DFT results

Zn$_2$SbBr in R3m was studied in PBE+D3(BJ) (remark: doubtful), where its cell length c equals 20.48 Å.

TaMoN in P4/nmm (+1.6% axial strain in the [100] direction) was studied in DFT (PBE), where its cell length c equals 7.808 Å, its D$_{calc}$ equals 12.78 g/cm3, its mean NN distance equals 2.192 Å, its minimum first-shell distance around N equals 2.177 Å, its largest N–ligand distance in the first coordination shell equals 2.262 Å and its avg. transverse strain ε$_T$ equals -0.440 %. In experiments on unstrained TaMoN (Z phase, filled θ-CuTi type, P4/nmm), a = 3.081, c = 7.8 Å.

Within r2SCAN meta-GGA, wurtzite InSb in P63mc (-1.5% uniaxial strain along [1-100]) is found to have a cell length c of 7.631 Å, a D$_{calc}$ of 5.611 g/cm3, a mean NN distance of 2.823 Å, a minimum first-shell distance around In of 2.823 Å, a largest In–ligand distance in the first coordination shell of 2.845 Å and an avg. transverse strain ε$_T$ of 0.432 %. Experimentally, InSb (P63mc) has a = 4.571, c = 7.522 Å (nanostructure, X-ray diffraction). Experimentally, unstrained InSb (zincblende, F-43m) has a density of 5780 kg/m³ (298 K).

SrCa2F6 in I4/mmm (-1.5% uniaxial strain along [100]) was studied in DFT (PBEsol), where its cell length c equals 16.74 Å, its D$_{calc}$ equals 3.687 g/cm3, its mean NN distance equals 2.369 Å, its minimum first-shell distance around Ca equals 2.349 Å, its largest Ca–ligand distance in the first coordination shell equals 2.383 Å and its avg. transverse strain ε$_T$ equals 0.479 %.

Within r2SCAN meta-GGA, bct Sn in I4/mmm (-3.6% axial strain in the [100] direction) is found to have a cell length c of 3.449 Å, a D$_{calc}$ of 7.337 g/cm3, a mean NN distance of 3.283 Å, a minimum first-shell distance around Sn of 3.283 Å, a largest Sn–ligand distance in the first coordination shell of 3.449 Å and an avg. transverse strain ε$_T$ of 1.439 %. Experimentally, unstrained Sn (I4/mmm) has a = 3.182, c = 5.831 Å (diffraction). Experimentally, unstrained Sn (white (β), I41/amd) has a density of 7.28 g/cm³ (298 K).

MnZnTe$_2$ in P$\bar{3}$m1 was studied in DFT (PBEsol) (remark: doubtful), where its cell length c equals 6.434 Å.

Within DFT (PBEsol), Sc$_2$BiFeO$_6$ in R3 ((11$\bar{2}$0)-plane biaxial strain: +3%) is found to have a cell length c of 14.64 Å, a D$_{calc}$ of 5.996 g/cm3, a mean NN distance of 2.043 Å, a minimum first-shell distance around Bi of 2.341 Å, a largest Bi–ligand distance in the first coordination shell of 2.405 Å and an ε$_{zz}$ (z normal to the (11$\bar{2}$0) plane) of -2.687 %.

Mn2Ni4InGa in R-3m (-1.2% uniaxial strain along [1-100]) was studied in DFT (PBEsol), where its cell length c equals 20.39 Å, its D$_{calc}$ equals 8.848 g/cm3, its mean NN distance equals 2.449 Å, its minimum first-shell distance around Mn equals 2.453 Å, its largest Mn–ligand distance in the first coordination shell equals 2.953 Å and its avg. transverse strain ε$_T$ equals 0.483 %.

MgO in P6$_3$/mmc was studied in DFT (PBEsol) (remark: doubtful), where its cell length c equals 7.689 Å.

In5P4Sb in R3m (-1% biaxial strain in the (11-20) plane) was studied in DFT (PBEsol), where its cell length c equals 51.69 Å, its D$_{calc}$ equals 5.076 g/cm3, its mean NN distance equals 2.554 Å, its minimum first-shell distance around Sb equals 2.715 Å, its largest Sb–ligand distance in the first coordination shell equals 2.795 Å and its ε$_{zz}$ (z normal to the (11$\bar{2}$0) plane) equals 0.860 %.

RuFe$_3$C$_4$ in R3 ((11$\bar{2}$0)-plane biaxial strain: -0.75%) was studied in DFT-LDA, where its cell length c equals 6.925 Å, its D$_{calc}$ equals 7.755 g/cm3, its mean NN distance equals 1.872 Å, its minimum first-shell distance around Ru equals 1.954 Å, its largest Ru–ligand distance in the first coordination shell equals 2.014 Å and its ε$_{zz}$ (z normal to the (11$\bar{2}$0) plane) equals 0.243 %.

Within PBE+D3(BJ), PtTe in R$\bar{3}$m (+1% axial strain in the [1$\bar{1}$00] direction) is found to have a cell length c of 19.56 Å, a D$_{calc}$ of 11.98 g/cm3, a mean NN distance of 2.607 Å, a minimum first-shell distance around Te of 2.607 Å, a largest Te–ligand distance in the first coordination shell of 2.608 Å and an avg. transverse strain ε$_T$ of -0.402 %. When unstrained PtTe (R-3m) is measured, a = 3.963, c = 19.98 Å (diffraction).

Within DFT (PBE), Ti7NbC4 in R3m (-2.4% biaxial strain in the (10-10) plane) is found to have a cell length c of 14.59 Å, a D$_{calc}$ of 5.021 g/cm3, a mean NN distance of 2.091 Å, a minimum first-shell distance around Ti of 2.080 Å, a largest Ti–ligand distance in the first coordination shell of 2.123 Å and an ε$_{zz}$ (z normal to the (10$\bar{1}$0) plane) of 1.967 %.

39R-SiC ((11$\bar{2}$0)-plane biaxial strain: +1.5%) was studied in DFT (PBEsol), where its cell length c equals 99.63 Å, its D$_{calc}$ equals 3.143 g/cm3, its mean NN distance equals 1.894 Å, its minimum first-shell distance around C equals 1.894 Å, its largest C–ligand distance in the first coordination shell equals 1.917 Å and its ε$_{zz}$ (z normal to the (11$\bar{2}$0) plane) equals -0.473 %. Experimentally, unstrained SiC (33R, R3m) has a = 3.073, c = 82.96 Å. Experimentally, unstrained SiC (moissanite (hexagonal), P63mc) has a density of 3.2 g/cm³.

MnFePt$_6$ in P4/mmm ((100)-plane biaxial strain: +1.6%) was studied in DFT (PBEsol), where its cell length c equals 7.859 Å, its D$_{calc}$ equals 18.18 g/cm3, its mean NN distance equals 2.718 Å, its minimum first-shell distance around Pt equals 2.711 Å, its largest Pt–ligand distance in the first coordination shell equals 2.797 Å and its ε$_{zz}$ (z normal to the (100) plane) equals -1.844 %.

LaCeH$_6$ in R$\bar{3}$m ((11$\bar{2}$0)-plane biaxial strain: +1.5%) was studied in DFT (PBE), where its cell length c equals 19.38 Å, its D$_{calc}$ equals 5.556 g/cm3, its mean NN distance equals 2.378 Å, its minimum first-shell distance around Ce equals 2.379 Å, its largest Ce–ligand distance in the first coordination shell equals 2.404 Å and its ε$_{zz}$ (z normal to the (11$\bar{2}$0) plane) equals -0.653 %.

WSO6 in P4mm was studied in DFT (PBE) (remark: doubtful), where its cell length c equals 4.360 Å.

Within r2SCAN meta-GGA, NaBiTi2O6 in P4mm (remark: doubtful) is found to have a cell length c of 4.309 Å.

Ba$_2$HgCuO$_4$ in P4/mmm ((100)-plane biaxial strain: +0.8%) was studied in DFT (PBEsol), where its cell length c equals 9.703 Å, its D$_{calc}$ equals 6.864 g/cm3, its mean NN distance equals 2.150 Å, its minimum first-shell distance around Hg equals 1.994 Å, its largest Hg–ligand distance in the first coordination shell equals 1.994 Å and its ε$_{zz}$ (z normal to the (100) plane) equals -0.509 %. Experiment gives unstrained Ba2HgCuO4 (P4/mmm) a = 3.878, c = 9.507 Å.

Au$_2$BiScO$_4$ in P$\bar{3}$m1 ((0001)-plane biaxial strain: +0.75%) was studied in r2SCAN meta-GGA (remark: doubtful), where its cell length c equals 12.39 Å.

Cs$_2$O in R$\bar{3}$m (+1.5% axial strain in the [1$\bar{1}$00] direction) was studied in DFT (PBE), where its cell length c equals 22.36 Å, its D$_{calc}$ equals 3.947 g/cm3, its mean NN distance equals 2.886 Å, its minimum first-shell distance around O equals 2.886 Å, its largest O–ligand distance in the first coordination shell equals 2.927 Å and its avg. transverse strain ε$_T$ equals -0.383 %. Experiment gives unstrained Cs2O (anti-CdCl2 type, R-3m) a = 4.25, c = 18.967 Å and a density of 4.6 g/cm³ (powder, directly observed, not X-ray density).

Within DFT (PBEsol), Ni$_3$Pb$_2$Se$_2$ shandite ((10$\bar{1}$0)-plane biaxial strain: +0.75%) is found to have a cell length c of 14.34 Å, a D$_{calc}$ of 9.680 g/cm3, a mean NN distance of 2.439 Å, a minimum first-shell distance around Ni of 2.285 Å, a largest Ni–ligand distance in the first coordination shell of 2.287 Å and an ε$_{zz}$ (z normal to the (10$\bar{1}$0) plane) of -0.833 %. When unstrained Ni3Pb2Se2 (R-3m) is measured, a = 5.617, c = 14.286 Å (diffraction).

Within DFT (PBE), Sr$_2$HfSnO$_6$ in P4/m (+1.6% axial strain in the [100] direction) is found to have a cell length c of 4.165 Å, a D$_{calc}$ of 6.744 g/cm3, a mean NN distance of 2.197 Å, a minimum first-shell distance around Sn of 2.076 Å, a largest Sn–ligand distance in the first coordination shell of 2.083 Å and an avg. transverse strain ε$_T$ of -0.384 %.

Within DFT (PBE), WMoO6 in P4mm (remark: doubtful) is found to have a cell length c of 4.065 Å.